| Compound | Space group | System | Method | Calculated Eg [eV] | measured |
|---|---|---|---|---|---|
| Rb3PSe4 | I-43m | - | DD-r2SCANH | 3.88 | - |
| MgHgGe2P4 | I-4 | - | DSH | 1.83 | - |
| CaScZn4 | Pmmm | -1% biaxial strain in the (001) plane | DFT-r2SCAN | 0.00 | - |
| Ga4AlBN6 | R3 | uniaxial strain ε = -2% along [0001] | DD-r2SCANH | 4.81 | - |
| m-lanthanum niobate | - | uniaxial strain ε = -0.8% along [001] | DFT-HSE06 | 5.30 | unstrained LaNbO4 (monoclinic fergusonite, C2/c): band gap 4.35 eV (powder, UV-vis diffuse reflectance) |
| Nb5Zn | P-62m | - | DFT-HSE06 | 0.00 | - |
| Ti5Ir4Al | P4/mmm | - | DFT-HSE06 | 0.00 | - |
| CdI2-type silicon disulfide | - | at 3 GPa | DD-RSH-CAM | 2.23 | - |